Task: estimate the PBE+SOC result for hexagonal lithium bromide (LiBr) [P63/mmc, #194] (-2% equibiaxial strain in (10-10)).
Answer: strain energy Es 2.987 meV/atom and mean in-plane stress (negative in compression) -1.169 GPa

In experiments on unstrained ZnSiO3 (C2/c), the volume is 11.05 Å³/atom (diffraction).
Q: What does SevenNet-l3i5 (machine-learned potential) give for rhombohedral zinc metasilicate (ZnSiO3) [R32, #155] (+1% equibiaxial strain in (0001))?
A: The volume is 9 A^3/atom.

Task: estimate the DFT-PBEsol result for a two-dimensional crystal of Ge2SbScSe5 (isotropic in-plane strain of -1%) (remark: doubtful).
Answer: conduction band minimum below the vacuum level 4.0 eV

Q: What does DFT-PBE give for tetragonal Na2NiO2 [I4/mmm, #139]?
A: The orientationally averaged effective hole mass (harmonic average) is 2.844 m₀, the isotropic shear modulus μ (Hill approximation) is 8.01 GPa, the Hill-averaged Young's modulus is 22.15 GPa, the largest local spin magnetic moment μ_spin is 1.279 μ_B, the Hill-averaged Poisson ratio is 0.382 and the polycrystalline P-wave velocity is 4.260 km s⁻¹.

Task: estimate the DFT-PBEsol result for KPb2PF2 [P-6m2] (at 2 GPa).
Answer: cell parameter a 3.802 angstrom, c lattice constant 10.09 angstrom, mass density 6.864 g cm⁻³, mean NN distance 2.750 angstrom and mean F-site bond distance (CN = 6) 2.749 angstrom

As measured, Ag2TeO3 (P21/c) has a volume of 15.13 Å³/atom (diffraction).
Task: estimate the rVV10 result for orthorhombic silver(I) tellurite (Ag2TeO3) [Pma2, #28].
Answer: volume 16 A^3/atom

Q: What does DFT-PBEsol give for orthorhombic InAl2As3 [Imm2, #44] (in the unit cell of InAl2P3) (remark: doubtful)?
A: The mean electronic dielectric constant ε∞ is 10.05 and the long-wavelength refractive index n∞ averaged over polarisation directions is 3.171.

Q: What does DFT-PBEsol give for hexagonal Pt4GeSi [P-6m2, #187] (external pressure of 2.5 GPa)?
A: The density of states within about 0.2 eV of the Fermi energy is 0.462 states/eV per atom.

Task: estimate the HSE06+SOC result for a two-dimensional crystal of tungsten disulphide (WS2).
Answer: theoretical lowest direct band-gap energy E_dir 2.217 eV

Task: estimate the PBE+D3(BJ) result for zinc-blende GaSb [F-43m] (+1% uniaxial strain along [001]).
Answer: strain energy Es 0.445 meV/atom and σ (uniaxial, tension positive) 0.514 GPa

Experimentally, unstrained Fe3O4 (Fd-3m) has a volume of 10.56 Å³/atom (diffraction).
Q: What does DFT-PBEsol give for cubic ferrosoferric oxide (Fe3O4) [Fd-3m, #227] (-0.8% equibiaxial strain in (110)) (remark: not the ground state)?
A: The volume is 9 A^3/atom.

Q: What does DFT-PBE give for cubic Cr20Mn3P6 [Fm-3m, #225]?
A: The volume is 12 A^3/atom.